ordered Sn0.5Ge0.5 (No. 69), +4.5% isotropic strain within the (001) plane; PBE; D(E) averaged from about 0.2 eV below to about 0.2 eV above E_F: 0.543 states/eV per atom; mean Fermi speed: 8.135 10⁵ m/s; energy relative to the unstrained structure: 24.29 meV/atom; avg. in-plane stress (+ = tension): 2.525 GPa
GeZnO2 (No. 65); r2SCAN; enthalpy of formation: -1.03 eV per atom
Mg6AlSn (No. 187), +1.5% isotropic strain within the (11-20) plane; PBE; volume per atom: 22.3 Å3/atom
Hf2ZrNb3N6 (No. 156), +2% isotropic strain within the (0001) plane; LDA; D(E) averaged from about 0.4 eV below to about 0.4 eV above E_F: 0.393 states/eV per atom; energy relative to the unstrained structure: 13.24 meV/atom; avg. in-plane stress (+ = tension): 9.649 GPa
ordered Sc0.5Al0.5N (No. 166), [11-20] axis strained uniaxially by +2%; rSCAN; computed electronic band gap: 1.12 eV
CsCl-type LiHg (No. 221), [110] axis strained uniaxially by +1.5%; PBEsol; D(E) averaged from about 0.2 eV below to about 0.2 eV above E_F: 0.302 states/eV per atom; mean Fermi speed: 12.16 10⁵ m/s; energy relative to the unstrained structure: 0.442 meV/atom; axial stress under uniaxial loading (tensile positive): 0.227 GPa
moncheite (platinum ditelluride); PW91 (remark: doubtful); mean Fermi speed: 5.406 10⁵ m/s
Cr2VWMn4 (No. 166); LDA+SOC; D(E) averaged from about 0.2 eV below to about 0.2 eV above E_F: 1.349 states/eV per atom
Pd (Fm-3m); r2SCAN; volume per atom: 15.1 Å3/atom [measured: volume 14.71 Å³/atom (diffraction)]
ordered Cd0.5Zn0.5Cl2, 2D form, ε_biax = +1% in plane; PBE (remark: without LO-TO splitting); highest optical phonon frequency at Γ: 239 cm-1
ordered Hf0.5Ti0.5N (No. 123), +1.5% isotropic strain within the (001) plane; PET-OMat-S (machine-learned potential); volume per atom: 11.0 Å3/atom
Ti4In2CO (P-3m1), -1.5% biaxial strain in the (0001) plane; MACE-MPA-0 (machine-learned potential); volume per atom: 14.6 Å3/atom
ordered InSe0.75S0.25 (No. 187); PBEsol+D3; electron effective mass m*: 0.08 m_e
Pb2NbSnO6 (No. 87); WC; computed electronic band gap: 0.00 eV
low quartz (silicon(IV) oxide), -0.5% isotropic strain within the (0001) plane; Vashishta (force field) (remark: without LO-TO splitting); highest optical phonon frequency at Γ: 582 cm-1 [measured: unstrained SiO2 (P3221): highest zone-centre phonon 1157 cm⁻¹ (1.5 K, infrared reflectivity fit)]
MnPdPt2O6 (No. 65); PBE+U; cell parameter a: 7.211 Å; b-axis lattice constant: 10.13 Å; lattice constant c: 3.210 Å
ordered WS0.5Se1.5 (No. 156); rev-vdW-DF2; ρ: 8.850 g/cc; mean nearest-neighbor separation: 2.504 Å; cell parameter a: 3.268 Å; lattice constant c: 25.83 Å
Fe3Ni8Si5 (No. 221); PBE; cell parameter a: 5.636 Å
TaNb4C5 (P-6m2), on the lattice of TaNb4N5; PBEsol; D(E) averaged from about 0.2 eV below to about 0.2 eV above E_F: 0.734 states/eV per atom
ordered W0.5Mo0.5N (No. 44), +2.4% isotropic strain within the (001) plane; PBE; volume per atom: 10.6 Å3/atom
rock-salt vanadium(III) nitride; PET-MAD-S 1.6 (machine-learned potential); G_VRH: 108.6 GPa; E_Hill: 288.9 GPa; elastic modulus C11: 546.7 GPa; elastic modulus C12: 151.2 GPa; elastic modulus C44: 71.03 GPa [measured: shear modulus 159 GPa (isotropic average), Young's modulus 357 GPa (NaCl type); VN (cubic, Fm-3m): C11 537 GPa (epitaxial single-crystal film on MgO(001), 2.6 um thick, SAW velocity directional variation), C12 142 GPa (epitaxial single-crystal film on MgO(001), 2.6 um thick, SAW velocity directional variation), C44 132 GPa (epitaxial single-crystal film on MgO(001), 2.6 um thick, SAW velocity directional variation)]
MgZnIn4O8 (No. 216); BLYP; enthalpy of formation: -1.76 eV per atom
SnGe3Se2Te2 (No. 6); MACE-MPA-0 (machine-learned potential) (remark: doubtful: it includes the strain energy of another functional's geometry); enthalpy of formation: -0.19 eV per atom
HfSn3O8 (No. 65); PBEsol; ρ: 7.462 g/cc; mean nearest-neighbor separation: 2.069 Å; cell parameter a: 6.760 Å; b-axis lattice constant: 6.784 Å; lattice constant c: 6.430 Å; average of the 6 shortest interatomic distances from the Sn site: 2.074 Å
B2 MnPt (Pm-3m); PW91; net magnetization: 0.00 Bohr magnetons per atom
ordered Ga0.5Al0.5P (No. 160); PBEsol; electron effective mass m*: 0.32 m_e
BaInSb (No. 109), at the lattice parameters of BaInAs; PBE; D(E) averaged from about 0.2 eV below to about 0.2 eV above E_F: 0.318 states/eV per atom
YIn4N5 (No. 71); r2SCAN+rVV10 (remark: doubtful: it includes the strain energy of another functional's geometry); enthalpy of formation: -0.44 eV per atom
2H-carborundum (No. 186); PBE; volume per atom: 10.6 Å3/atom [measured: volume 10.34 Å³/atom (diffraction)]
SnZnO2 (No. 123); PBE; D(E) averaged from about 0.2 eV below to about 0.2 eV above E_F: 0.224 states/eV per atom; mean Fermi speed: 6.134 10⁵ m/s
ScGaN2 (P3m1), -2% biaxial strain in the (11-20) plane; BLYP; energy relative to the unstrained structure: 7.883 meV/atom; avg. in-plane stress (+ = tension): -4.545 GPa
HfNbTi2O8 (No. 115); LDA (remark: doubtful); D(E) averaged from about 0.4 eV below to about 0.4 eV above E_F: 0.366 states/eV per atom; spin polarization ratio near the Fermi energy: 43.06 %